With r2SCAN+rVV10, we obtain for TlBO₃ in No. 63 a volume of 11.9 A^3/atom.
Calculations on Li₂OsO₅ in No. 5 with r2SCAN+rVV10 yield a ρ of 5.18 g cm⁻³, an E_compound − E_competing phases of 66 meV per atom and an energy of cohesion of 4.71 eV per atom.
With vdW-DF-cx, we obtain for AgTi₂S₄ in No. 156 a magnetic moment of 0.00 μB per atom.
With r2SCAN meta-GGA, we obtain for ZnGa₂O₄ in No. 160 a magnetic moment of 0.00 μB per atom.
Calculations on CsCaSb in No. 129 with HSE06 hybrid DFT yield a calculated bandgap of 2.35 eV.
Calculations on ATS-type BPO4 at 280 K and 2 bar with PBE-D3(BJ) yield a ΔE vs. quartz of 2.84 kJ/mol per T.
Calculations on the (001) facet of NbSe₂Cl₂ in No. 2 with HSE06, with the vacuum from r2SCAN+rVV10 yield an ionisation potential at the HSE06 level of 5.73 eV and an electron affinity χ of the lowest-energy surface calculated with HSE06 of 3.85 eV.
With r2SCAN meta-GGA, we obtain for BaZnF4 in I41/a a ρ of 4.64 g cm⁻³, an E_compound − E_competing phases of 47 meV per atom and an energy of cohesion of 4.53 eV per atom.
With our DFT code (r2SCAN), we obtain for Ta-doped MoSe₂ (10^20.55 cm⁻³) grown at 1100 °C with an anion share of 0.7 (remark: an upper limit) a log10 of the compensating charge density in cm⁻³ of 12.
Calculations on CuI in No. 215 with r2SCAN+rVV10 yield a ρ of 6.11 g cm⁻³ and an energy of cohesion of 2.95 eV per atom. Experiment gives CuI (F-43m) a cohesive energy of 2.66 eV per atom (heats of formation). Experiment gives CuI (cubic, F-43m) a density of 5.62 g/cm³.
With r2SCAN+rVV10, we obtain for MnI₂ in No. 164 an exfoliation energy of 13.1 meV Å⁻².
Calculations on Sc₂HfO₄I₂ in No. 164 with HSE06 hybrid DFT yield a calculated smallest direct band-gap energy E_g,dir of 3.10 eV.
Calculations on NaPTeO5 in P-1 with r2SCAN meta-GGA yield an E_form of -1.94 eV per atom.
With DFT (PBE), we obtain for the (010) facet of Lu₂YON₂ in No. 71 a WF of 2.21 eV.
With r2SCAN meta-GGA, we obtain for BaPr₃Ni₄ in No. 11 a volume of 24.1 A^3/atom.
Calculations on Mn₂TeI₂ in No. 164 with r2SCAN+rVV10 yield an E_form of -0.41 eV per atom.
Calculations on BaCaO₂ in No. 166 with r2SCAN meta-GGA yield a magnetic moment of 0.00 μB per atom.
Calculations on GaP, doped with 10^19 cm⁻³ Be, grown at 900 °C with anion share 0.5 with VASP (PBEsol with hybrid band edges) (remark: in holes, at the solubility limit) yield a log10 of the doping limit in cm⁻³ of 19.21.
With RPBE, we obtain for the (010) facet of Fe₅AlSi₄ in No. 65 (remark: on (010), nearest to Fe) a RPBE energy barrier for dissociative chemisorption of H₂(g) of 0.12 eV, a RPBE energy barrier for H₂ dissociation from the molecularly adsorbed state of 0.22 eV, an E_TS for H₂ dissociation in RPBE of -0.10 eV and a RPBE energy of H₂ fragments coadsorbed on neighboring sites of -0.12 eV.
Calculations on CaAg₂ in No. 74 with r2SCAN meta-GGA yield a volume of 23.0 A^3/atom. In experiments on it, the volume is 23.05 Å³/atom (diffraction).
With r2SCAN meta-GGA, we obtain for BaSrAl6 in Amm2 a magnetic moment of 0.00 μB per atom.
Calculations on NiOsIr2 in I4/mmm with r2SCAN meta-GGA yield a magnetic moment of 0.00 μB per atom.
With DFT (PBE), we obtain for Ba₅LaBi₃ in No. 69 a ρ of 6.10 g cm⁻³, an energy of cohesion of 3.14 eV per atom and a Fermi-level density of states of 0.82 per eV per atom.
With r2SCAN meta-GGA, we obtain for GaN: GaN with 1 C added and 2 N removed, in charge state −1, structure abd01a an energy difference ΔE with respect to the starting configuration of -4.94 eV.